According to r²SCAN, LiCoSc2 (No. 225) has a c44 of 16.31 GPa, a ν (Hill average) of 0.357, a polycrystalline longitudinal elastic wave velocity vl of 5.344 km/s, a S-wave velocity of the polycrystalline material of 2.521 km/s and a θD from the mean sound velocity of 331.8 K.
At the GGA-PBEsol level, Cu4TiS4 (No. 121) shows an average electron effective mass of 0.78 m₀.
At the PET-MAD-S 1.6 (machine-learned potential) level, In6PAs3Sb2 (P3m1) (-3.6% biaxial strain in the (0001) plane) shows a strain energy of 25.58 meV per atom and a mean biaxial stress (tension positive) of -3.963 GPa.
According to DFT-LDA, InGaPAs (Pmm2) (-1.5% biaxial strain in the (001) plane) has a strain energy of 3.620 meV per atom and a mean biaxial stress (tension positive) of -1.668 GPa.
According to r²SCAN, Lu2PdGa8 (No. 123) has a ΔEf of -0.5 eV atom⁻¹.
At the GGA-PBEsol level, MnFe3Co4 (Cm) (+0.8% biaxial strain in the (001) plane) shows a lattice constant a of 4.886 Å, a length of lattice vector b of 7.957 Å, a cell parameter along the c axis of 4.829 Å, a mass density of 8.611 g cm⁻³, an average nearest-neighbour interatomic distance of 2.404 Å and a d_min(Fe–first shell) of 2.405 Å.
At the DFT-LDA level, AgIn (No. 123) shows a lowest zone-center optical phonon frequency (negative if imaginary) of 80.36 cm⁻¹.
According to GGA-PBEsol, a 2D sheet of HfZrTiSe6 (ε_biax = +1.2% in plane) has a strain energy of 2.684 meV per atom and a mean in-plane 2D stress (positive = tensile) of 0.963 N/m.
At the PBE+D3(BJ) level, TaSSe (No. 186) shows an average volume per atom of 20 Å³ per atom.
At the MACE-MPA-0 (machine-learned potential) level, NbTa2MoC4 (Cmm2) shows an average volume per atom of 11 Å³ per atom.
At the r²SCAN+rVV10 level, Mn2NiZn (No. 123) shows an average DOS within approximately ±0.2 eV of the Fermi level of 0.486 states/eV per atom, a mean Fermi velocity ⟨vF⟩ of 5.241 10⁵ m/s, a spin polarization near the Fermi level of -36.65 % and a highest spin magnetic moment among all atomic sites of 3.818 μB.
According to MACE-MPA-0+D3(BJ) (machine-learned potential), MgLu2O4 (I4/mmm) (at 6 GPa) has an average volume per atom of 11 Å³ per atom.
According to r²SCAN, Sn4WS2Se8 (No. 156) (remark: doubtful: it includes the strain energy of another functional's geometry) has a ΔEf of -0.4 eV atom⁻¹.
According to PET-MAD-S 1.6 (machine-learned potential), Zr10AlGaPb6 (P-31m) has an average volume per atom of 22 Å³ per atom.
At the GGA-PBE level, cubic perovskite lanthanum ferrite shows an average DOS within approximately ±0.2 eV of the Fermi level of 0.467 states/eV per atom, a spin polarization near the Fermi level of -54.74 % and a highest spin magnetic moment among all atomic sites of 2.796 μB. Experiment gives LaFeO3 (Pnma) an ordered moment of 4.65 μB (for Fe, 43 K, neutron powder diffraction).
According to GFN1-xTB (tight binding), GeC11 (No. 187) has an average volume per atom of 11 Å³ per atom.